Simulation summary

Task: estimate the r2SCAN+rVV10 result for SbScTe3 in #62.
Answer: ΔEf -0.76 eV per atom

Q: What does HSE06 give for Ca3CoO6Rh in #167?
A: The ΔEf is -2.16 eV per atom.

Q: What does r2SCAN give for Al4As3P in #215?
A: The ΔEf is -0.65 eV per atom.

Task: estimate the r2SCAN result for Ba2MnO4 in #62.
Answer: ΔEf -2.61 eV per atom

Q: What does r2SCAN give for NiAs-type PtSn in #194?
A: The ΔEf is -0.61 eV per atom.
Experimentally, it has a formation enthalpy of -117 kJ/mol (NiAs type, 298 K).

Q: What does r2SCAN give for L10 CrPt?
A: The ΔEf is -0.48 eV per atom.

Task: estimate the r2SCAN+rVV10 result for alpha-sodium thiophosphate.
Answer: ΔEf -1.07 eV per atom

Task: estimate the LAK result for CaZn2P2 in P-3m1.
Answer: ΔEf -0.85 eV per atom

Q: What does r2SCAN give for Cu15Be in Im-3m?
A: The ΔEf is 0.00 eV per atom.

Task: estimate the r2SCAN result for bismuth titanate (Bi4Ti3O12) in #139.
Answer: ΔEf -2.23 eV per atom

Q: What does r2SCAN give for TiO in P-62m?
A: The ΔEf is -2.80 eV per atom.
In the lab, TiO (cubic, Fm-3m) shows a formation enthalpy of -519 kJ/mol, or -2.69 eV/atom (298 K).

Q: What does r2SCAN give for N2SnTh2 in #139?
A: The ΔEf is -1.54 eV per atom.

Q: What does r2SCAN give for tulameenite (CuFePt2)?
A: The ΔEf is -0.31 eV per atom.

Q: What does HSE06 give for chalcopyrite CdSnP2 in I-42d?
A: The ΔEf is -0.17 eV per atom.
In the lab, it shows a formation enthalpy of -89.8 kJ/mol.

Task: estimate the r2SCAN result for AuLiS in #70.
Answer: ΔEf -0.83 eV per atom

Q: What does r2SCAN give for TiSn2O6 in P42/mnm?
A: The ΔEf is -2.32 eV per atom.

Task: estimate the r2SCAN result for AlO6TaTi in #102.
Answer: ΔEf -3.24 eV per atom

Q: What does HSE06+D3 give for PbB2Se4 in I422?
A: The ΔEf is -0.30 eV per atom.

Task: estimate the r2SCAN result for Li5PS in #123.
Answer: ΔEf -1.05 eV per atom

Task: estimate the r2SCAN result for NiPSc in #62.
Answer: ΔEf -1.28 eV per atom

Q: What does r2SCAN give for Ca2IN in #194?
A: The ΔEf is -1.38 eV per atom.

Task: estimate the r2SCAN+rVV10 result for CsSe4 in #57.
Answer: ΔEf -0.53 eV per atom

Q: What does r2SCAN give for chalcopyrite copper indium sulfide?
A: The ΔEf is -0.64 eV per atom.
In experiments on CuInS2 (I-42d), the formation enthalpy is -222 kJ/mol (give or take 0.034, from 902 to 1,110 K, by Knudsen-cell mass spectrometry).

Q: What does r2SCAN+U give for O9Pb2V3 in #9?
A: The ΔEf is -2.17 eV per atom.

Task: estimate the HSE06 result for BiInS2 in #11.
Answer: ΔEf -0.48 eV per atom

Task: estimate the r2SCAN result for ClH2ISr2 in #99.
Answer: ΔEf -1.58 eV per atom

Task: estimate the r2SCAN result for Co5FeGa2 in #123.
Answer: ΔEf -0.18 eV per atom

Task: estimate the r2SCAN result for hexagonal lanthanum oxide in #164.
Answer: ΔEf -3.68 eV per atom
As measured, La2O3 (P-3m1) has a formation enthalpy of -1793.7 kJ/mol, or -3.7181 eV/atom (A-type hexagonal).

Task: estimate the r2SCAN result for CaGeLi2Se4 in #121.
Answer: ΔEf -1.24 eV per atom

Q: What does r2SCAN+rVV10 give for AsBeGeP in #9?
A: The ΔEf is -0.29 eV per atom.

Task: estimate the r2SCAN result for Ba3H8La in #221.
Answer: ΔEf -0.61 eV per atom

Q: What does r2SCAN give for BiCeH2Ni in #194?
A: The ΔEf is -0.56 eV per atom.